First-principles data

When Se6Sn2Te in P-31m is calculated with evGW0@r²SCAN, the theoretical minimum vertical band gap is 1.668 eV.

We ran DFT (PBEsol) on MnNi6Zn in P-6m2 (-1.2% uniaxial strain along [1-100]) and found that its net spin moment is 0.7 μB per atom.

When SeSnTeTl2 in P2_1/m (on the lattice of K2SnSeTe) is calculated with r²SCAN50, the theoretical minimum vertical band gap is 2.577 eV and the optical transition energy (median) is 5.184 eV.

We ran HSE12 on Al2As2Ga3N3 in C2 (-3% biaxial strain in the (001) plane) and found that its theoretical VBM–CBM gap is 1.8 eV.

We ran DFT (PBEsol) on NbSn2PtTe7Se in Pm (-1.5% uniaxial strain along [001]) and found that its density of states within about 0.4 eV of the Fermi energy is 0.555 states/eV per atom, its E_strain is 1.245 meV/atom and its uniaxial stress (+ tensile, − compressive) is -0.900 GPa.

When Mg2MnZr2 in I4/mmm (-1% uniaxial strain along [110]) is calculated with mBEEF, the theoretical VBM–CBM gap is 0.0 eV.

We ran MACE-MPA-0 (machine-learned potential) on Fe5GeTa4 in P4/mmm and found that its minimum optical phonon frequency ω_min at the Γ point (imaginary modes negative) is 52.15 cm⁻¹.

We ran B3LYP on CdHgMg4Te6 in P1 and found that its theoretical minimum vertical band gap is 2.446 eV.

When MnGeN2 in P63/mmc is calculated with hybrid DFT (HSE06), the minimum optical phonon frequency ω_min at the Γ point (imaginary modes negative) is 59.88 cm⁻¹.

When Au2Sn2Y in P4/nmm is calculated with DFT (PBEsol), the mass density is 10.41 g/cm3, the average nearest-neighbor distance ⟨d_NN⟩ is 2.790 Å, the a is 4.428 Å, the cell length c is 11.72 Å and the mean first-shell distance ⟨R⟩ for the Au site is 2.736 Å.

We ran TASK on C20H14MnS10 in P-1 and found that its net spin moment is 0.1 μB per atom.

We ran vdW-DF-C09 on V2ReS6 in Cm (on the lattice of Ta2ReS6) and found that its density of states within about 0.2 eV of the Fermi energy is 0.442 states/eV per atom.

We ran SCAN on Mn8ReW3 in P3m1 and found that its density of states within about 0.4 eV of the Fermi energy is 1.056 states/eV per atom.

We ran DFT (r2SCAN) on Al3Ni4Ti in I4/mmm and found that its theoretical VBM–CBM gap is 0.0 eV.

We ran WC on GeO6Sc2Zn in P4/mmm and found that its theoretical VBM–CBM gap is 0.0 eV.

When Co2Ni3 in I4/mmm is calculated with DFT (PBEsol) (remark: doubtful), the density of states within about 0.2 eV of the Fermi energy is 1.021 states/eV per atom and the maximum atom-resolved spin moment is 1.660 μB.

We ran hybrid DFT (HSE06) on As2BaIn4 in C2/m (remark: doubtful: it includes the strain energy of another functional's geometry) and found that its heat of formation is -0.3 eV/atom.

When HfO5SeZr in Pm is calculated with optPBE-vdW, the theoretical VBM–CBM gap is 0.8 eV.

When Co6W7 in R-3m (-1.2% biaxial strain in the (10-10) plane) is calculated with hybrid DFT (HSE06), the density of states within about 0.4 eV of the Fermi energy is 0.490 states/eV per atom.

We ran DFT (PBEsol) on NaVN2 in Fd-3m (remark: doubtful) and found that its hole effective mass (harmonic mean over directions) is 0.270 m₀, its transverse elastic wave velocity in the polycrystal is 2.643 km/s and its Θ_D (elastic) is 347.4 K.

As measured, C6H8N10O10 (P-1) has a volume of 10.11 Å³/atom (173 K, diffraction). When C6H8N10O10 in P-1 is calculated with MACE-MPA-0+D3(BJ) (machine-learned potential) (remark: doubtful: it relaxed to a cell whose proportions differ from the given one's by over 8%), the volume is 11 A^3/atom.

We ran PET-MAD-S 1.6 (machine-learned potential) on magnesium dicarbide in P4_2/mnm (+1.5% biaxial strain in the (110) plane) and found that its volume is 13 A^3/atom.

We ran hybrid DFT (HSE06) on Ag2MgMoSe4 in I-4 (remark: not the ground state) and found that its Θ_D (elastic) is 178.8 K.

We ran DFT (r2SCAN) on HgSe7TeZn7 in P3m1 and found that its theoretical minimum vertical band gap is 0.643 eV.

When Ba2CuIn4Ir in Amm2 is calculated with DFT (r2SCAN), the mass density is 7.676 g/cm3, the average nearest-neighbor distance ⟨d_NN⟩ is 2.877 Å, the a is 7.929 Å, the b-axis lattice constant is 4.493 Å, the cell length c is 12.02 Å and the avg. NN distance at the In site (6 neighbors) is 2.932 Å.

When BiCeTe in P4/nmm (-4.5% biaxial strain in the (100) plane) is calculated with HSEsol, the theoretical VBM–CBM gap is 0.0 eV.

We ran DFT (PBEsol) on β-trisilicon tetranitride (-1.6% uniaxial strain along [0001]) and found that its mean ε_trans is 0.304 %.

We ran SCAN on Pb3Si2Sn5 in Imm2 (-1.5% biaxial strain in the (010) plane) and found that its volume is 33 A^3/atom.

When Hg3MgS2Se2 in R3m is calculated with PBEsol+D3(BJ), the theoretical VBM–CBM gap is 0.0 eV.

When AlAs2In3Sb2 in P3m1 is calculated with PET-MAD-S 1.6 (machine-learned potential), the volume is 30 A^3/atom.

We ran DFT (r2SCAN) on As3HfLaZn in P2_1/m and found that its theoretical VBM–CBM gap is 0.0 eV.

When Ca2CdO3 in Immm is calculated with DFT (r2SCAN), the theoretical minimum vertical band gap is 3.211 eV.